Calculated properties

[PET-OMAD-S (machine-learned potential)] CaBa2SbBr2Cl (P4/mmm, No. 123) (remark: without LO-TO splitting): highest-frequency Γ mode without LO–TO splitting = 155 1/cm
[DFT (LDA)] SiSn (P63mc): volume = 25.9 Å^3/atom
[PET-MAD-S 1.6+D3(BJ) (machine-learned potential)] Ca3At2I4 (P-1, No. 2): B_0 = 13 GPa
[r²SCAN+D3(BJ)] Cd2Na2RbCsO4 (Cm, No. 8): m_e* = 0.32 m_0
[rVV10] PdMgTe (F-43m, No. 216): volume = 22.6 Å^3/atom
[DFT (PBEsol)] Al3Ru4W (I4/mmm, No. 139), -1.5% uniaxial strain along [100]: lowest optical-branch frequency at the BZ center (negative for an imaginary mode) = 131.1 1/cm
[hybrid DFT (HSE06)] Zn2HgMgTe4 (P3m1, No. 156): a-axis lattice constant = 4.464 Å, c = 14.72 Å, crystallographic density D_x = 5.661 g cm⁻³, nearest-neighbor distance averaged over all atoms = 2.707 Å, shortest Te nearest-neighbour distance = 2.666 Å, longest center-to-vertex distance in the Te coordination polyhedron = 2.819 Å
[PET-MAD-S 1.6 (machine-learned potential)] Ir2V5Nb (P-4m2, No. 115): volume = 14.1 Å^3/atom
[r²SCAN+rVV10] PbP (P-3m1, No. 164): crystallographic density D_x = 8.239 g cm⁻³, nearest-neighbor distance averaged over all atoms = 2.768 Å, a-axis lattice constant = 3.364 Å, c = 9.795 Å, mean Pb-site bond distance (CN = 4) = 3.291 Å
[hybrid DFT (HSE06)] LaInO3 (P63/mmc), -1.2% biaxial strain in the (0001) plane (remark: doubtful: the k-points may have missed a band edge, or a crossing of bands): calculated bandgap energy = 3.75 eV
[LDA (VWN)] HfCo2B2 (I4/mmm): density of electronic states g(E) within roughly 0.2 eV on either side of the Fermi level = 0.377 states/eV per atom
[PET-OMat-S (machine-learned potential)] Fe3Ga (Immm), +2% uniaxial strain along [010]: volume = 12.3 Å^3/atom [measured: unstrained Fe3Ga (Pm-3m): volume = 12.45 Å³/atom (diffraction)]
[HISS] Ag4V (C2/m, No. 12): calculated bandgap energy = 0.00 eV
[DFT (r2SCAN)] AuKRbAs (P2_1/m, No. 11), -0.75% biaxial strain in the (010) plane: strain energy = 0.496 meV atom⁻¹, ⟨σ_∥⟩ (tension positive) = -0.342 GPa
[DFT (LDA)] CuAl (I4_1/amd, No. 141): density of electronic states g(E) within roughly 0.2 eV on either side of the Fermi level = 0.351 states/eV per atom, average Fermi velocity = 8.966 10⁵ m/s
[DFT (PBEsol)] In4AlSb5 (Imm2): volume = 33.5 Å^3/atom
[DFT (PBEsol)] AlInP2 (I-42d, No. 122): calculated bandgap energy = 1.57 eV [measured: Al0.5In0.5P (alloy, F-43m): smallest direct gap = 2.61 eV (film, 6e+17 carriers per cm³, p-type cladding layer in laser structure, photoreflectance)]
[hybrid DFT (HSE06)] Zn2Cd2S3Se (R3m, No. 160): calculated direct gap E_g,dir = 2.203 eV
[hybrid DFT (HSE06)] MoWV2Ta2 (P4mm, No. 99): density of electronic states g(E) within roughly 0.2 eV on either side of the Fermi level = 0.834 states/eV per atom
[DFT (r2SCAN)] Be2MgTe3 (Cc, No. 9): crystallographic density D_x = 4.520 g cm⁻³, nearest-neighbor distance averaged over all atoms = 2.506 Å, a-axis lattice constant = 7.248 Å, b-axis length = 12.66 Å, c = 7.186 Å, conventional unit cell angle β = 108.6 °
[SevenNet-0 (machine-learned potential)] Ti3Ta2Zr (P4/mmm, No. 123) (remark: doubtful: it relaxed to a cell whose proportions differ from the given one's by over 8%): B_0 = 124 GPa
[PET-MAD-S 1.6 (machine-learned potential)] ZnAuAl2Ba (I4mm, No. 107): volume = 22.5 Å^3/atom
[hybrid DFT (HSE06)] Li2MgSiTe4 (I-42m, No. 121): calculated direct gap E_g,dir = 2.261 eV
[DFT (PBEsol)] ZnBeB (F-43m, No. 216) (remark: without LO-TO splitting): highest-frequency Γ mode without LO–TO splitting = 514 1/cm